DFT results

KV2O4 (No. 12) was studied in r²SCAN, where its volume equals 13.4 Å³/atom.

SrRh2Sb2 (No. 129) was studied in r²SCAN, where its volume equals 22.1 Å³/atom.

InSnBr3 (No. 161) was studied in r2SCAN+rVV10, where its volume equals 33.8 Å³/atom.

Ag5Fe3In2S10 (No. 6) was studied in r2SCAN+rVV10, where its volume equals 21.9 Å³/atom.

Within r²SCAN, KMn2Zn2As3 (P4mm) is found to have a volume of 21.9 Å³/atom.

Rb3TaTe4 (I-43m) was studied in r²SCAN, where its volume equals 43.6 Å³/atom.

SrCu2GeSe4 (Ama2) was studied in r²SCAN, where its volume equals 23.9 Å³/atom.

Within r2SCAN+rVV10, LiMnVF6 (No. 102) is found to have a volume of 11.4 Å³/atom. In the lab, LiMnVF6 (P42nm) shows a volume of 11.72 Å³/atom (293 K, diffraction).

Mn6Fe6Si5 (No. 139) was studied in PBE, where its volume equals 12.0 Å³/atom.

Within r²SCAN, α-LiBi is found to have a volume of 23.9 Å³/atom.

Within r²SCAN, Rb2YbPt6 (No. 166) is found to have a volume of 23.6 Å³/atom.

Within r²SCAN, SrHfV2O8 (No. 12) is found to have a volume of 15.3 Å³/atom.